GGA-PBE run on rock-salt strontium monosulfide finished: cell volume per atom = 27.8 Å³/atom [lab value: volume = 27.26 Å³/atom (diffraction)]
r²SCAN run on Al1 F6 Li1 Zn1 (space group P-31c) finished: calculated smallest valence-to-conduction band separation at the same k-point = 6.81 eV
r²SCAN+U run on Ag1 F4 Ni1 (space group C2/m) finished: magnetic moment = 0.17 Bohr magnetons per atom
r²SCAN run on Ti2GaC MAX phase (space group P63/mmc) finished: cell volume per atom = 13.7 Å³/atom
r²SCAN run on Co1 Ni2 Se3 (space group P63/mcm) finished: magnetic moment = 0.11 Bohr magnetons per atom
r²SCAN run on Bi1 K1 Na2 (space group Fm-3m) finished: crystal density = 4.02 g/cc, energy above the lowest-energy combination of other phases = -7 meV per atom, cohesive energy = 1.85 eV/atom
HSEsol run on K2 Mg1 S4 Si1 (space group I-4) finished: calculated bandgap energy = 4.55 eV
r²SCAN+rVV10 run on Cl1 I3 Pt1 (space group Cc) finished: magnetic moment = 0.00 Bohr magnetons per atom